{"compound": "Au2Pb", "space_group": "Fd-3m", "system": "-1% biaxial strain in the (001) plane", "method": "EAM (force field)", "volume [Å³ per atom]": 21.0, "observed": "unstrained Au2Pb (Fd-3m): volume = 20.75 Å³/atom (diffraction)"}